{"compound": "Sr₂InNbO₆", "space_group": "P2₁/c, no. 14", "experiment": "volume 13.36 Å³/atom (diffraction)", "method": "HSE06+D3", "volume [A^3/atom]": 13.0}